First-principles data

formula & symmetry & system & functional & remark & result & measured \\
\hline
AlBNP & P-6m2 & -4.5% uniaxial strain along [11-20], other dimensions held & PBE+D3(BJ) & - & mean nearest-neighbor separation 1.777 Å; shortest P nearest-neighbour distance 1.775 Å; longest P bond length in the first coordination shell 1.796 Å & - \\
BeCo2Ge & Fm-3m, #225 & - & DFT (PBEsol) & - & E_f -0.38 eV per atom & - \\
HgBe2SeTe2 & Imm2, #44 & - & DFT (PBEsol) & - & atomic volume 24.0 A^3/atom & - \\
PtNiSi2 & Pmn21 & +1.6% biaxial strain in the (100) plane & MACE-MPA-0 (machine-learned potential) & - & atomic volume 13.9 A^3/atom & - \\
ordered Sn0.5Si0.5O2 & P21, #4 & - & revPBE & - & average electron effective mass 0.64 m_e & - \\
gamma-GaSe & R3m, #160 & - & PET-MAD-S 1.6+D3(BJ) (machine-learned potential) & - & atomic volume 24.4 A^3/atom & GaSe (P63/mmc): volume 24.24 Å³/atom (diffraction) \\
Li3Co2AuO6 & C2/m, #12 & on the lattice of Li3Co2CuO6 & DFT (PBEsol) & - & mean nearest-neighbor separation 1.904 Å; mean distance between the gold site and the 6 closest atoms 2.158 Å & - \\
hexagonal Na3Sb & - & - & r2SCAN meta-GGA & - & average electron effective mass 0.12 m_e & - \\
HgBe3S4 & Cm, #8 & - & DFT (PBE) & - & mean distance between the beryllium site and the 4 closest atoms 2.172 Å & - \\
SnGe9Si2 & P3m1, #156 & +2.4% biaxial strain in the (0001) plane & GFN1-xTB (tight binding) & - & E_strained − E_unstrained 11.36 meV atom⁻¹; mean biaxial stress (tension positive) 2.978 GPa & - \\
cristobalite-type BAsO4 & - & - & DFT (PBEsol) & - & E_f -1.76 eV per atom & - \\
Nb5N6 & P63/mcm & +1.5% biaxial strain in the (11-20) plane & DFT-LDA & - & atomic volume 10.9 A^3/atom & unstrained Nb5N6 (P63/mcm): volume 11.02 Å³/atom (diffraction) \\
GaAlO3 & R3c, #161 & at 2.5 GPa & rev-vdW-DF2 & - & atomic volume 9.2 A^3/atom & - \\
CdSn5Se6 & Cmm2, #35 & - & rVV10 & - & atomic volume 28.9 A^3/atom & - \\
PbZrNSb & P3m1, #156 & - & PET-OMAD-S (machine-learned potential) & - & atomic volume 23.3 A^3/atom & - \\
CrRu4NbN6 & P-3m1 & - & PET-OMat-S (machine-learned potential) & - & atomic volume 9.8 A^3/atom & - \\
Ca5CdO6 & Cm, #8 & +1.5% uniaxial strain along [100], other dimensions held & DFT (PBE) & doubtful & mh* (harmonic average over directions) 2.008 m_e & - \\
In4TeSeS2 & - & sheet, +2% uniaxial strain in its plane, at right angles to a shortest lattice vector, other dimensions held & r2SCAN meta-GGA & - & mh* (harmonic average over directions) 0.303 m_e; E_strained − E_unstrained 2.363 meV atom⁻¹; uniaxial stress (tension positive) 1.087 N/m & - \\
MgSnSi2O7 & C2 & +1.12% shear strain between [001] and [010] & HSE06@PBE & - & computed Eg (direct) 5.090 eV & - \\
AsSbSTe2 & R3m, #160 & at 4 GPa & PBE+D3(BJ) & - & volumetric change -7.144 % & - \\
alpha-cristobalite SiO2 & P41212 & - & RPBE & - & computed E_gap 5.73 eV & SiO2 (quartz, P3121): band gap 9.0 eV (approximate) \\
BaCa2PbO & P4/mmm, #123 & +1% biaxial strain in the (100) plane & HSE06 hybrid DFT & - & computed E_gap 0.00 eV & - \\
Sb2Te3 & - & two-dimensional crystal, +1.5% biaxial strain in its plane & PBE+D3(BJ) & - & ionization energy 4.99 eV & - \\
NaGdGa6 & P4/mmm, #123 & - & PW91 & - & electronic DOS in a window of about ±0.2 eV centered on the Fermi energy 0.514 states/eV per atom; degree of spin polarisation around EF -6.46 %; largest single-site spin moment (m_max) 6.976 μB & - \\
MoGa7 & Fm-3m, #225 & - & DFT (PBE) & - & computed E_gap 0.00 eV & - \\
KNbSe2 & P63/mmc & -3% biaxial strain in the (0001) plane & DFT (PBE) & - & atomic volume 22.2 A^3/atom & unstrained KNbSe2 (P63/mmc): volume 22.34 Å³/atom (diffraction) \\
InSbSeTe2 & - & two-dimensional crystal & DFT (PBE) & - & computed Eg (direct) 0.874 eV & - \\
In2TlScBr6 & Fm-3m, #225 & at 8 GPa & CHGNet 0.3.0 (machine-learned potential) & - & atomic volume 29.1 A^3/atom & - \\
NiW2 & Fm-3m, #225 & - & DFT (PBEsol) & - & electronic DOS in a window of about ±0.2 eV centered on the Fermi energy 1.210 states/eV per atom; mean magnitude of the group velocity on the Fermi surface 3.925 10⁵ m/s & - \\
Sr2HfMnO6 & P4/mmm, #123 & -1% uniaxial strain along [001] & DFT (PBE) & not the ground state & mean transverse strain ε_trans 0.210 % & - \\
CoP & P63/mmc, #194 & - & DFT-LDA & - & electronic DOS in a window of about ±0.2 eV centered on the Fermi energy 0.520 states/eV per atom; mean magnitude of the group velocity on the Fermi surface 5.359 10⁵ m/s & - \\
Pb3In2O5F2 & I4/mmm, #139 & - & r2SCAN meta-GGA & - & average electron effective mass 0.50 m_e & - \\